1. orthorhombic Fe2Ni (Immm): DFT-PBEsol longest Ni bond length in the first coordination shell 2.613 angstrom
2. In3AlAs2Sb2 (P-4m2): DFT (LDA) atomic volume 29.0 Å^3/atom
3. cubic Laves phase YAl2: DFT-PBEsol (remark: without LO-TO splitting) highest optical phonon frequency at Γ 397 cm-1
4. tetragonal IrRh6In (P4/mmm), +3% [001] uniaxial strain: DFT (r2SCAN) mean lateral strain ε_lat -0.869 %
5. InGa2Al2P5 (C2221): DFT (r2SCAN) calculated lowest direct bandgap 1.897 eV
6. rhombohedral In6WO12 (R-3), +3.6% [0001] uniaxial strain: DFT (r2SCAN) atomic volume 12.6 Å^3/atom; vs expt.: unstrained In6WO12 (R-3): volume = 12.19 Å³/atom (diffraction)
7. tetragonal KTlCl4 (I4_1/a), (100)-plane biaxial strain: +4.5%: DFT-PBEsol strain energy 4.962 meV atom⁻¹, mean in-plane stress (negative in compression) 0.595 GPa
8. CuAlS2 (P-4m2): MS0 atomic volume 18.3 Å^3/atom; vs expt.: CuAlS2 (I-42d): volume = 18.57 Å³/atom (diffraction)
9. Co2Cu4Al (R3m): DFT-PBEsol average DOS within approximately ±0.2 eV of the Fermi level 0.646 states/eV per atom, degree of spin polarisation around EF -44.90 %, max. atomic spin moment ms 1.627 μB
10. monoclinic Cd3Zn4SSe6 (Cm), +1.5% [010] uniaxial strain: DFT-PBEsol hole eff. mass (directional harmonic avg.) 0.219 m₀, strain energy 0.935 meV atom⁻¹, σ (uniaxial, tension positive) 0.901 GPa
11. monoclinic IrCo2AgAl4 (C2/m), C2/m configuration: HISS average DOS within approximately ±0.4 eV of the Fermi level 0.242 states/eV per atom
12. trigonal Cr2BiTe6 (P-31m): r2SCAN+rVV10 atomic volume 28.5 Å^3/atom
13. tetragonal Ta3Cr4 (I4/mmm): hybrid DFT (HSE06) formation energy 0.54 eV atom⁻¹
14. ReWS4 (R3m): r2SCAN+D3(BJ) (remark: doubtful: the average over energy may be far from the value at the Fermi level itself, and can even change the other way) average DOS within approximately ±0.2 eV of the Fermi level 0.655 states/eV per atom
15. tetragonal MgNa2SnTe4 (I-4): PET-OMat-S (machine-learned potential) (remark: doubtful: it relaxed to a cell whose proportions differ from the given one's by over 8%) lowest Γ-point phonon frequency excluding acoustic modes (imaginary reported as negative) 31.13 cm-1
16. monoclinic HfAl2F8 (C2/m): DFT-PBEsol (remark: doubtful) electron effective mass 5.39 m₀
17. orthorhombic Au7AgCuSn3 (Imm2), +1.2% [010] uniaxial strain: DFT (r2SCAN) atomic volume 18.5 Å^3/atom
18. MnPd2Ag (P4/mmm), at 16 GPa: HSEsol net magnetization 1.17 Bohr magnetons per atom
19. hexagonal TiSe2 (P6_3/mmc): LDA+SOC average DOS within approximately ±0.2 eV of the Fermi level 0.475 states/eV per atom
20. tetragonal TaCoAl5 (P4/mmm), constrained to the HfCoAl5 lattice: PBEsol+DMFT highest long-lived on-site d-electron moment in the paramagnetic (PM) phase 0.055 μB, maximum instantaneous local moment of a d shell 1.300 μB, ratio of the quasiparticle effective mass to the band mass 1.057
21. V10Ru (C2/m), +2% biaxial strain in the (001) plane, other dimensions held: DFT (r2SCAN) (remark: doubtful) strain energy 13.77 meV atom⁻¹
22. orthorhombic MgZnS2 (Pmc2_1): DFT-PBEsol electron effective mass 0.21 m₀
23. cubic ZnRhTe (F-43m): DFT-PBEsol atomic volume 18.8 Å^3/atom
24. monoclinic MgZr2N (C2/m): DFT-PBEsol atomic volume 17.6 Å^3/atom
25. tetragonal Cu2CaGeTe4 (I-4): B1WC calculated E_gap 0.76 eV
26. W6Si3C2N (P2), +1% biaxial strain in the (001) plane: hybrid DFT (HSE06) atomic volume 13.0 Å^3/atom
27. hexagonal La2YScO6 (P-6m2): B3PW91 calculated lowest direct bandgap 3.410 eV
28. Ti3Mo4 (I4/mmm), +0.8% biaxial strain in the (001) plane: DFT (r2SCAN) a 3.167 angstrom, cell parameter along the c axis 22.50 angstrom, calculated density 7.764 g cm⁻³, mean NN distance 2.712 angstrom, minimum first-shell distance around Ti 2.730 angstrom, longest Ti bond length in the first coordination shell 3.421 angstrom
29. orthorhombic C7H9N (Fdd2), P = 0.5 GPa: SCC-DFTB+LJ (tight binding) calculated lowest direct bandgap 4.351 eV
30. tetragonal GaBAs2 (P-4m2): DFT-PBEsol atomic volume 17.8 Å^3/atom
31. cubic ScCo2Sn (Pm-3m): DFT (r2SCAN) calculated E_gap 0.00 eV
32. RbPbBr3 (Pnma), on the lattice of CsPbBr3: HSE06@PBE calculated E_gap 3.69 eV